First-principles data

Compound  Space group  System  Functional  Remark  Result  experiment
rhombohedral Sn₂Pb₃Se₂Te₃  R3m  -1.6% uniaxial strain along [1-100]  LDA  -  energy difference ΔE with respect to the unstrained lattice 1.447 meV/atom; stress along the uniaxial loading direction (positive for tension) -0.985 GPa  -
Sc2CdGa  Fm-3m  -  WC  -  density of states within about 0.2 eV of the Fermi energy 0.814 states/eV per atom; mean carrier speed at the Fermi energy 2.670 10⁵ m/s  -
ScZr3C  Pm-3m  -  SOGGA11  -  atomic volume 20.2 Å3/atom  -
cubic Al₄LaY  F4̄3m  -  HSE06  -  density of states within about 0.2 eV of the Fermi energy 0.590 states/eV per atom  -
hexagonal Ag₃Si  P6₃/mmc  -  r²SCAN+SOC  -  atomic volume 16.7 Å3/atom  -
Co3Ag2Sn  C2/m  -  rev-vdW-DF2  -  calculated band gap Eg 0.00 eV  -
rhombohedral Se  R3̄  at 4 GPa  PET-MAD-S 1.6+D3(BJ) (machine-learned potential)  without LO-TO splitting  highest-frequency Γ mode without LO–TO splitting 228 1/cm  Se (trigonal, P3121) at ambient pressure: highest zone-centre phonon = 237 cm⁻¹ (A1 mode, Raman scattering)
monoclinic ordered InSe₀.₅S₀.₅  Cm  +1% uniaxial strain along [010]  r²SCAN+D3(BJ)  doubtful: two programs disagree under rev-vdW-DF2  calculated band gap Eg 1.46 eV  -
Ca6Si2O  Fm-3m  -  HSE06  -  E_f -0.92 eV per atom  -
cubic SrZn₂In  F4̄3m  -  rSCAN  -  atomic volume 23.1 Å3/atom  -
tetragonal KAlTe₂  I4/mcm  -  HSE06  -  calculated band gap Eg 2.51 eV  -
rhombohedral Sb₂Se₂Te  R3̄m  +3% shear strain between [11-20] and [0001]  r²SCAN+D3(BJ)  -  calculated smallest direct gap 0.552 eV  -
cubic TiCoBi  F4̄3m  -  HSE06  -  lowest Γ-point phonon frequency excluding acoustic modes (imaginary reported as negative) 211.8 1/cm  -
chalcostibite CuSbS₂  Pnma  +1.5% uniaxial strain along [100]  PET-MAD-S 1.6 (machine-learned potential)  -  directionally averaged lattice thermal conductivity κL at room temperature 2.697 W m⁻¹ K⁻¹; Tr(κL)/3 at room temperature with zero isotopic mass variance 2.704 W m⁻¹ K⁻¹  unstrained CuSbS2 (Pnma): thermal conductivity = 1.5 W/(m K) (300 K)
rhombohedral ordered PbS₀.₄Se₀.₆  R3m  -  r2SCAN  -  conduction-band effective mass 0.43 m_0  -
MoSbAs  C2/m  -  HSE06  -  atomic volume 19.1 Å3/atom  -
Sn5Se4Te  R-3m  on the lattice of Pb5Se4Te  PBEsol  without LO-TO splitting  highest-frequency Γ mode without LO–TO splitting 136 1/cm  -
tetragonal WRuCu₂  I4̄m2  -  r2SCAN  -  density of states within about 0.2 eV of the Fermi energy 0.442 states/eV per atom; mean carrier speed at the Fermi energy 3.238 10⁵ m/s  -
cubic Co₇In  Fm3̄m  on the lattice of Rh7In  PBEsol+SOC  -  calculated band gap Eg 0.00 eV  -
tetragonal KLi₂AsS₄  I4̄2m  -  LDA  -  hole effective mass (harmonic mean over directions) 1.355 m_0; polycrystalline shear modulus in the Voigt-Reuss-Hill approximation 17.75 GPa; E_Hill 45.39 GPa; elastic stiffness c11 66.39 GPa; elastic stiffness c12 31.46 GPa; elastic stiffness c13 21.98 GPa  -
triclinic BaAg₂SiS₃Se  P1  -  r2SCAN  -  ε(0) 11.8  -
Hf2MoCu  P4/mmm  -  r²SCAN+SOC  -  E_f -0.13 eV per atom  -
trigonal Al₃NP₂  P3m1  -1% biaxial strain in the (0001) plane  HSE06  -  a-axis length 3.569 Å; unit-cell parameter c 9.002 Å; density 2.624 g/cc; average distance from each atom to its closest neighbor 2.119 Å; smallest first-neighbour distance of aluminum 1.888 Å; largest Al–ligand distance in the first coordination shell 2.344 Å  -
rhombohedral Mg₂CdZnS₄  R3m  -  PBEsol+D3(BJ)  -  hole effective mass (harmonic mean over directions) 1.138 m_0  -
orthorhombic SrO₂  Cmcm  +2.25% uniaxial strain along [001]  G0W0+BSE  -  binding energy of the first direct exciton 2.500 eV; RI at 589 nm (incl. excitons) 1.653  -
orthorhombic CsAg₂Br₃  Immm  -  r2SCAN  -  calculated smallest direct gap 2.478 eV  -
rhombohedral MgBr₂  R3̄m  -  r²SCAN+rVV10  -  atomic volume 26.4 Å3/atom  -
Hf4ZnSnO2  P-6m2  -  r2SCAN  doubtful: it relaxed to a cell whose proportions differ from the given one's by over 8%  atomic volume 15.9 Å3/atom  -
trigonal Mg₃Cd₅S₅Te₃  P3m1  -  PBEsol  -  E_f -0.75 eV per atom  -
rhombohedral LiAlC₂O₆  R3̄  -  r2SCAN  -  directionally averaged lattice thermal conductivity κL at room temperature 11.87 W m⁻¹ K⁻¹; lattice thermal conductivity perpendicular to the c axis at room temperature 15.27 W m⁻¹ K⁻¹; lattice thermal conductivity parallel to c (300 K) 5.085 W m⁻¹ K⁻¹; Tr(κL)/3 at room temperature with zero isotopic mass variance 11.94 W m⁻¹ K⁻¹  -
Ir2CuAgAl4  C222  -  HSE06  -  density of states within about 0.2 eV of the Fermi energy 0.053 states/eV per atom; polycrystalline shear modulus in the Voigt-Reuss-Hill approximation 104.7 GPa; E_Hill 264.1 GPa; νH 0.261; isotropic aggregate VP 5.717 km/s; vt (polycrystal) 3.253 km/s  -
orthorhombic Mn₅Ru  Cmmm  -  r2SCAN  doubtful: it relaxed to a cell whose proportions differ from the given one's by over 8%  net spin moment 1.56 μ_B/atom  -